{"compound": "MoReSn2S8", "space_group": "P3m1", "system": "neutral Sn vacancy (site 1 of 2), 36-atom cell", "method": "PBE+D3(BJ)", "electronic density of states near the Fermi level (within about 0.4 eV) [states/eV per atom]": 0.443}
{"compound": "Li3NaH8O4Cl4", "space_group": "C2/m", "method": "PBE", "remark": "doubtful", "reciprocal of the direction-averaged inverse hole effective mass [mₑ]": 1.731}
{"compound": "WMo2O9", "space_group": "P-3m1", "method": "MACE-MPA-0 (machine-learned potential)", "modulus of rigidity (Hill average) [GPa]": 109.4, "Hill-averaged Young's modulus [GPa]": 276.5, "ω_max(Γ) of the simulation cell [cm^-1]": 978.4}
{"compound": "tetrataenite (FeNi)", "system": "(101)-oriented surface, 12.3 Å film", "method": "MACE-MPA-0 (machine-learned potential)", "surface formation energy [J m-2]": 2.27}
{"compound": "TaSi5C6", "space_group": "P3m1", "system": "neutral antisite Si on the Ta sublattice, 48-atom cell", "method": "r2SCAN", "electronic density of states near the Fermi level (within about 0.4 eV) [states/eV per atom]": 0.101}
{"compound": "Pb5S3Se2", "space_group": "C2/m", "system": "neutral S interstitial, 30-atom cell", "method": "r2SCAN", "greatest distance moved by any host atom [Å]": 1.007}
{"compound": "bcc niobium", "system": "(111)-oriented surface, 12.3 Å film", "method": "PBEsol", "electronic density of states near the Fermi level (within about 0.2 eV) [states/eV per atom]": 1.117}
{"compound": "zirconium germanate", "space_group": "I-4m2", "method": "HSE06", "theoretical band-gap energy [eV]": 4.80}
{"compound": "Al3InC3", "space_group": "P-6m2", "system": "C-site P (4-fold site), 1 in 12", "method": "SCAN", "remark": "doubtful: it includes the strain energy of another functional's geometry", "substitution energy E_sub [eV]": -1.57}
{"compound": "ZnCdMg2O4", "space_group": "Pm", "system": "Mg-site Bi (site 2 of 2), 25% Bi", "method": "PBEsol", "cell length a [Å]": 5.398, "b [Å]": 3.436, "lattice parameter c [Å]": 6.039, "average nearest-neighbor distance at the 4-coordinate dopant site [Å]": 2.260, "volume change per atom [%]": 8.589}
{"compound": "rutile chromium dioxide", "space_group": "P4_2/mnm", "system": "(100)-oriented surface, 11.0 Å film", "method": "PBEsol", "surface formation energy [J m-2]": 1.14}
{"compound": "Y2ScLuO6", "space_group": "Cm", "method": "r2SCAN", "formation enthalpy [eV/atom]": -3.75}
{"compound": "NbWS4", "space_group": "R3m", "method": "vdW-DF-cx", "electronic density of states near the Fermi level (within about 0.4 eV) [states/eV per atom]": 0.358}
{"compound": "Ga2In3As3Sb2", "space_group": "Cm", "system": "neutral antisite In on the Sb sublattice (next to 4 In), 30-atom cell, from the pure elements", "method": "PBEsol", "defect formation enthalpy ΔHf [eV]": 1.03}
{"compound": "Au2P3", "space_group": "C2/m", "system": "P-site As (3-fold site), 16.7% As", "method": "r2SCAN", "cell length a [Å]": 5.911, "b [Å]": 14.55, "lattice parameter c [Å]": 4.809, "average nearest-neighbor distance at the 3-coordinate dopant site [Å]": 2.373, "volume change per atom [%]": 2.418}
{"compound": "RuO2", "space_group": "P42/mnm", "system": "(001) surface, 6.2 Å film", "method": "r2SCAN+rVV10", "remark": "doubtful: it includes the strain energy of another functional's geometry", "surface formation energy [J m-2]": 2.22}
{"compound": "orthorhombic perovskite lanthanum chromite", "method": "B3LYP", "remark": "not the ground state", "theoretical widest gap in the density of states around EF [eV]": 3.694, "theoretical occupied-unoccupied gap [eV]": 3.694, "maximum local spin moment [μB]": 2.753, "experimental value": "band gap = 3.21 eV (powder), ordered moment = 2.8 μB (powder, for Cr, neutron diffraction)"}
{"compound": "Be3CdS2Te2", "space_group": "R3m", "system": "(11-20) surface, 3.9 Å film", "method": "MACE-MPA-0 (machine-learned potential)", "surface formation energy [J m-2]": 0.20}
{"compound": "rock-salt HfC", "space_group": "Fm-3m", "system": "Y substituting for Hf, 1 in 16", "method": "LDA", "electronic density of states near the Fermi level (within about 0.4 eV) [states/eV per atom]": 0.154}
{"compound": "V2CO", "space_group": "R-3m", "method": "PBEsol", "lowest q = 0 optical phonon frequency ν_opt (minus sign if imaginary) [cm^-1]": 222.2}
{"compound": "Pd4NiCo2Fe", "space_group": "Pm", "method": "MACE-MPA-0 (machine-learned potential)", "cell volume per atom [Å³/atom]": 13.6}
{"compound": "SrKCO3F", "space_group": "P-6m2", "system": "(11-20)-oriented surface, 7.8 Å film", "method": "r2SCAN+D3(BJ)-ATM", "theoretical band-gap energy [eV]": 4.23, "experimental value": "bulk SrKCO3F (P-6m2): optical gap = 6.36 eV (single crystal, UV transmission cut-off wavelength)"}
{"compound": "silicon-I", "method": "HSE06", "theoretical band-gap energy [eV]": 1.16, "experimental value": "band gap = 1.12 eV (adamantine, 300 K)"}
{"compound": "HfCo2Si2", "space_group": "I4/mmm", "system": "neutral interstitial H atom, 25-atom cell", "method": "PBEsol", "greatest distance moved by any host atom [Å]": 0.074}